At the GGA-PBEsol level, TiSe2 in Pbcn shows a mean atomic volume of 21.0 Å³ per atom. Measurements on TiSe2 (P-3m1) find a volume of 21.80 Å³/atom (diffraction). According to HSEsol, Ti2CuPd5 in I4/mmm has a mean atomic volume of 14.2 Å³ per atom. At the DFT-LDA level, hexagonal MoTe2 in #187 (+3% biaxial strain in the (0001) plane) shows a mean atomic volume of 28.1 Å³ per atom. In the lab, unstrained MoTe2 (P63/mmc) shows a volume of 24.96 Å³/atom (diffraction). According to GGA-PBEsol, NiSi2 in I4/mcm has a mean atomic volume of 12.2 Å³ per atom. Measurements on NiSi2 (Fm-3m) find a volume of 13.17 Å³/atom (diffraction). According to GGA-PBEsol, rhombohedral SrZrN2 in #166 has a mean atomic volume of 14.2 Å³ per atom. At the PET-MAD-S 1.6 (machine-learned potential) level, trigonal Rb2LiAlH6 in #164 shows a mean atomic volume of 14.6 Å³ per atom. According to optB86b-vdW, trigonal ordered ZnS0.25Se0.75 in #156 (-1.5% biaxial strain in the (0001) plane) has a mean atomic volume of 21.8 Å³ per atom. At the HISS level, tetragonal Ba2Ca6ZnAg3 in #107 shows a mean atomic volume of 35.3 Å³ per atom. According to HSE, monoclinic Zn2ScPd2 in #12 has a mean atomic volume of 16.1 Å³ per atom. According to rVV10, orthorhombic ordered SnS1.5Se0.5 in #31 has a mean atomic volume of 24.6 Å³ per atom. At the r²SCAN level, tetragonal Nb5Cu in #123 shows a mean atomic volume of 17.0 Å³ per atom. At the PET-OMat-S (machine-learned potential) level, orthorhombic Ta3Mo5 in #38 shows a mean atomic volume of 16.6 Å³ per atom. According to SevenNet-l3i5 (machine-learned potential), cubic Au2Sb in #225 has a mean atomic volume of 24.3 Å³ per atom. At the GGA-PBEsol level, tetragonal TiCoAl5 in #123 shows a mean atomic volume of 15.0 Å³ per atom. At the HSE level, InAlGa2O6 in Cm shows a mean atomic volume of 11.0 Å³ per atom. According to r²SCAN+D3(BJ), rhombohedral Sr2TeBr2 in #166 (+1.5% uniaxial strain along [0001]) has a mean atomic volume of 37.3 Å³ per atom. According to r²SCAN+D3(BJ), rhombohedral YFClI in #160 has a mean atomic volume of 24.6 Å³ per atom. According to SG4, tetragonal SrRhAl4Si2 in #123 has a mean atomic volume of 18.1 Å³ per atom. At the r²SCAN level, rhombohedral CsRbK2CdAs2 in #160 shows a mean atomic volume of 42.5 Å³ per atom. At the HSE level, orthorhombic Pt2Ag3Au3 in #69 shows a mean atomic volume of 16.8 Å³ per atom. According to DFT-LDA, rhombohedral Sn7S5Se2 in #166 has a mean atomic volume of 23.8 Å³ per atom. At the rVV10 level, trigonal HgO in #154 shows a mean atomic volume of 17.1 Å³ per atom. As measured, HgO (Imm2) has a volume of 16.13 Å³/atom (diffraction). According to HSE, cubic Nb3Zn in #221 has a mean atomic volume of 17.0 Å³ per atom. According to SevenNet-l3i5 (machine-learned potential), tetragonal B4PAsSb2 in #121 has a mean atomic volume of 15.2 Å³ per atom. At the GGA-PBEsol level, rhombohedral CaLaAsTe in #160 shows a mean atomic volume of 30.0 Å³ per atom. According to HSE, rhombohedral HgGa4Sb4Te in #160 has a mean atomic volume of 30.1 Å³ per atom. At the GGA-PBEsol level, MgTe in Cmc21 shows a mean atomic volume of 33.4 Å³ per atom. Experimentally, MgTe (P63mc) has a volume of 33.00 Å³/atom (diffraction). At the DFT-LDA level, monoclinic RbVCl6 in #12 shows a mean atomic volume of 25.2 Å³ per atom. According to rev-vdW-DF2, orthorhombic Zn2TaN3 in #36 has a mean atomic volume of 12.8 Å³ per atom. At the DFT-LDA level, cubic Sc3CuO in #221 shows a mean atomic volume of 15.2 Å³ per atom. At the MACE-MPA-0 (machine-learned potential) level, orthorhombic Ni5AuAg2 in #42 shows a mean atomic volume of 13.6 Å³ per atom. According to r²SCAN, cubic CdO in #225 has a mean atomic volume of 13.0 Å³ per atom. Experiment gives it a volume of 12.95 Å³/atom (diffraction).